Calculated properties

Al₂GaAs₃ (C222₁, no. 20), on the lattice of GaAl2P3 | mTASK | calculated E_g (direct) 2.400 eV
Pb₃SiO₆ (R3̄, no. 148) | M11 | calculated E_g (direct) 6.989 eV
ScYRb₂S₄ (P2/m, no. 10) | mBEEF | calculated E_g (direct) 2.661 eV
ordered Mg₀.₇₅Hg₀.₂₅S (Cmmm, no. 65) | PBEsol+D3(BJ) | calculated E_g (direct) 0.415 eV
In₂ScN₃ (Immm, no. 71) | DFT (LDA) | calculated E_g (direct) 1.239 eV
In₂ScYN₄ (P4mm, no. 99), -2% uniaxial strain along [001] | DFT-r2SCAN | calculated E_g (direct) 1.093 eV
AgSiP (R3m) | DFT (LDA) | calculated E_g (direct) 0.903 eV
Ga₄InP₂As₃ (R3m, no. 160), -1.2% biaxial strain in the (0001) plane | DFT-HSE06 | calculated E_g (direct) 1.496 eV | energy difference ΔE with respect to the unstrained lattice 3.572 meV atom⁻¹ | mean in-plane stress (negative in compression) -2.117 GPa
SiSn (P-6m2), at 3 GPa | DFT-r2SCAN | calculated E_g (direct) 0.496 eV
Ag₂SiTe₃ (P2₁/c, no. 14) | DFT-HSE06 | calculated E_g (direct) 1.362 eV
CaBeSe2 (I-42d) | DFT (LDA) | calculated E_g (direct) 1.960 eV
Sb₂Se₂Te (R3̄m, no. 166), -1% uniaxial strain along [0001] | HSE06+D3(BJ) | calculated E_g (direct) 0.494 eV
Cd₄MgS₂Se₃ (R3m, no. 160), on the lattice of MgZn4S2Se3 | DD-r2SCANH | calculated E_g (direct) 2.472 eV
Mg2PN3 (Cmc21), -1% biaxial strain in the (100) plane | DFT-HSE06 | calculated E_g (direct) 5.855 eV
HfZrPtSe6 (P3m1), +1% biaxial strain in the (0001) plane, other dimensions held | DFT-HSE06 | calculated E_g (direct) 1.376 eV
ScYNa₂S₄ (P3̄m1, no. 164) | GW (G₀W₀@r2SCAN) | calculated E_g (direct) 4.254 eV
Sr₂Ba₂AsSbI₂ (P2/m, no. 10) | DFT-r2SCAN | calculated E_g (direct) 1.271 eV
SrHe₂TiF₆ (Fm3̄m, no. 225), on the lattice of CaHe2TiF6 | DFT (LDA) | calculated E_g (direct) 5.386 eV
Al₂Ga₅SbAs₆ (R3m, no. 160), +3% uniaxial strain along [11-20] | HISS+SOC | calculated E_g (direct) 0.622 eV | energy difference ΔE with respect to the unstrained lattice 8.196 meV atom⁻¹ | σ (uniaxial, tension positive) 3.681 GPa
Cd₃MgSeTe₂S (Pm, no. 6) | DFT-r2SCAN | calculated E_g (direct) 0.826 eV
Mg₄GeSe₅ (I4/m, no. 87), +1% biaxial strain in the (001) plane | DFT-HSE06 | calculated E_g (direct) 1.753 eV
ordered Mg₀.₅Zn₀.₅O (Pmmn, no. 59), +3% biaxial strain in the (100) plane, other dimensions held | DFT-HSE06 | calculated E_g (direct) 4.157 eV; vs measured: Mg0.5Zn0.5O (alloy, P63mc): band gap 4.5 eV (film)
CdSiPBi (I212121), +1.2% uniaxial strain along [010] | CAM-B3LYP | calculated E_g (direct) 2.597 eV | energy difference ΔE with respect to the unstrained lattice 0.761 meV atom⁻¹ | σ (uniaxial, tension positive) 0.776 GPa
InAlRaTe₄ (I222, no. 23), -2.4% uniaxial strain along [100] | DFT-PBEsol | calculated E_g (direct) 1.390 eV